Calculated properties

| Crystal | Space group | Functional | Remark | B/G | Longitudinal acoustic velocity [km s⁻¹] | vt [km s⁻¹] | Average speed of sound [km s⁻¹] | θD [K] | Theoretical minimum κL [W/(m K)] | expt. |
|---|---|---|---|---|---|---|---|---|---|---|
| calcium magnesium metasilicate | C2/c | DFT (r2SCAN) | - | 1.98 | 7.14 | 3.92 | 4.37 | 561 | 1.5 | longitudinal speed of sound 7.8 km/s (diopside, mean value for mineral), transverse speed of sound 4.44 km/s (diopside), mean speed of sound 4.989 km/s (measured elastic constants), Debye temperature 668 K (single crystal, from elastic constants, mean sound speed from measured single-crystal elastic constants) |
| Cl4ErNa | P2/c | r2SCAN+rVV10 | - | 2.29 | 3.35 | 1.76 | 1.97 | 197 | 0.43 | - |
| Ag2HgS4Si | I-42m | DFT (r2SCAN) | - | 3.79 | 4.00 | 1.77 | 1.99 | 211 | 0.53 | - |
| RhCu2Zn4 | Cmmm | DFT (r2SCAN) | metallic, and in good metals electrons carry most of the heat | 2.96 | 4.70 | 2.27 | 2.55 | 315 | 0.89 | - |
| Tl3YBi2S6 | C2/m | r2SCAN+rVV10 | - | 1.92 | 3.52 | 1.95 | 2.18 | 217 | 0.47 | - |
| AgScSn | P6_3mc | DFT (r2SCAN) | metallic, and in good metals electrons carry most of the heat | 1.99 | 4.48 | 2.46 | 2.74 | 293 | 0.68 | - |
| La4IrPt | C2/m | DFT (r2SCAN) | metallic, and in good metals electrons carry most of the heat | 3.18 | 2.58 | 1.21 | 1.37 | 128 | 0.28 | - |
| BiFePtO6 | P-31c | r2SCAN+U | - | 1.81 | 5.31 | 2.99 | 3.33 | 436 | 1.2 | - |